DFT results

WC predicts that rhombohedral silver chromium diselenide in R3m (spins ferromagnetic) has a magnetic moment of 0.75 μB/atom. Experimentally, AgCrSe2 (hexagonal delafossite-type, polar R3m) has a saturation moment per atom of 0.7 μB (single crystal, in a saturating field, pulsed-field magnetization).
DFT (LDA) gives MnPS3 in C2/m (+3.6% shear strain between [010] and [100]) a largest local magnetic moment (spin contribution) of 3.989 μB. When unstrained MnPS3 (monoclinic layered, antiferromagnetic, C2/m) is measured, the ordered moment is 4.43 μB (for Mn, neutron powder diffraction).
DFT-PBE predicts that tetragonal TiNb2CN2 in I4mm (-0.8% uniaxial strain along [001]) has a mean atomic volume of 10.6 A^3/atom.
DFT (LDA) predicts that rhombohedral silver tantalate in R-3c has a directionally averaged hole effective mass (harmonic mean) of 1.602 m_0.
DFT-HSE06 gives orthorhombic Ba2ZrTiO6 in Amm2 (+3% biaxial strain in the (001) plane) a calculated minimum direct band gap of 4.460 eV.
DFT-PBE gives hexagonal Nb5C6 in P6_3/mcm a DOS within ~0.4 eV of E_F of 0.325 states/eV per atom.
DFT-PBE gives Al2NP in P-4m2 (+0.8% biaxial strain in the (110) plane) (remark: without LO-TO splitting) a highest Γ-point phonon frequency of 500 cm-1.
TPSS gives orthorhombic GaAl2PAs2 in Imm2 (remark: doubtful) a m_e* of 0.33 m_0.
SevenNet-0 (machine-learned potential) gives monoclinic W2MoGeSi5 in Cm a lowest ω_opt(Γ) (< 0 if imaginary) of 70.37 cm-1.
vdW-DF predicts that tetragonal PbSnTe2 in P4/mmm (-0.75% uniaxial strain along [100]) (remark: without LO-TO splitting) has a highest Γ-point phonon frequency of 62 cm-1. Experiment gives unstrained Pb0.5Sn0.5Te (alloy, cubic rocksalt, Fm-3m) a highest zone-centre phonon of 29.04 cm⁻¹ (5 K, inelastic neutron scattering).
SevenNet-l3i5+D3(BJ) (machine-learned potential) gives GaAl6N7 in R3m (+1% biaxial strain in the (0001) plane) a mean atomic volume of 10.7 A^3/atom.
GLLB-SC predicts that an isolated sheet of arsenic telluride (+4.8% biaxial strain in its plane) has a directionally averaged hole effective mass (harmonic mean) of 0.624 m_0.
MACE-MPA-0 (machine-learned potential) predicts that monoclinic TiPd2NiSi4 in Pm has a lowest ω_opt(Γ) (< 0 if imaginary) of 81.11 cm-1.
DFT-PBE gives rock-salt hafnium carbide in Fm-3m (-2% biaxial strain in the (001) plane) (remark: without LO-TO splitting) a highest Γ-point phonon frequency of 486 cm-1.
DFT-PBE gives trigonal Li3Mg5 in P3m1 a ΔE_f of -0.02 eV/atom.
DFT-r2SCAN gives rhombohedral NaTi6Cr2O13 in R-3 a magnetic moment of 0.00 μB/atom.